| compound | space group | system | functional | result | experiment |
|---|---|---|---|---|---|
| Cs6W2O9 | I4/m | - | r²SCAN | net magnetization 0.00 Bohr magnetons per atom | - |
| K3AgMg4(AsO4)2(PO4)2·4H2O | P1 | - | HSE | net magnetization 0.00 Bohr magnetons per atom | - |
| Ti7WN8 | P-43m | - | r²SCAN | net magnetization 0.00 Bohr magnetons per atom | - |
| Mg2Be4GaAl3N8 | P-3m1 | - | a search for surface states (r2SCAN) | calculated combined extension of occupied and unoccupied surface states into the gap 0.17 eV; calculated extension of filled surface states into the gap from the valence band edge 0.00 eV; calculated in-gap extent of unoccupied surface states below the bulk CBM 0.17 eV | - |
| TlMg5Cd2InTe8 | P21/m | - | r²SCAN | ρ_calc 4.77 g/cm3; cohesive energy of the solid 2.77 eV per atom | - |
| Co10Ge3Si7 | Pmc21 | - | r²SCAN | site magnetic moment (max.) 0.97 μB; μ_0M 0.00 T; abs((N_↑ − N_↓)/(N_↑ + N_↓)) at E_F 0.00 %; ferromagnetic stabilization energy relative to the lowest competing magnetic order -35 meV per magnetic atom | - |
| AsP | Pnnm | - | HSE06 with spin-orbit coupling | calculated band gap 0.79 eV | P0.5As0.5 (alloy, Cmce): band gap = 0.26 eV (absorption edge from polarised infrared reflection) |
| CF | P63mc | - | HSE | calculated band gap 4.68 eV | CF (fluorographene): optical gap = 3.1 eV (fluorinated graphene paper, approximate, optical transmission) |
| Hf3Co4Be7Si | Fm-3m | - | r²SCAN | atomic volume 11.4 Å³/atom | - |
| La5Bi3 | P63/mcm | (0001) surface | r2SCAN+rVV10 | surface energy γ 0.87 J/m2 | - |
| Cu2MgGeSe4 | I-42m | - | r²SCAN | bulk modulus B_0 63 GPa | - |
| NiPd2Te2 | C2 | (111) surface, no spin | r²SCAN | surface energy γ 0.48 J/m2 | - |
| Ta3O6N | Pa-3 | - | HSE | calculated band gap 4.11 eV | - |
| Zr4Ge3As4Te | Pmm2 | - | r²SCAN | atomic volume 19.7 Å³/atom | - |
| ZnBeS2 | Pna21 | start: r²SCAN | G0W0@r2SCAN | minimum over k of E_c(k) − E_v(k) in r2SCAN-based G0W0 5.25 eV; lowest direct bandgap relative to the fundamental bandgap (one-shot GW from r2SCAN) 0.00 eV | - |
| 2H-silicon carbide | - | - | G0W0@r2SCAN, before the exciton | calculated fundamental gap from G0W0 without electron–hole interaction 3.52 eV | - |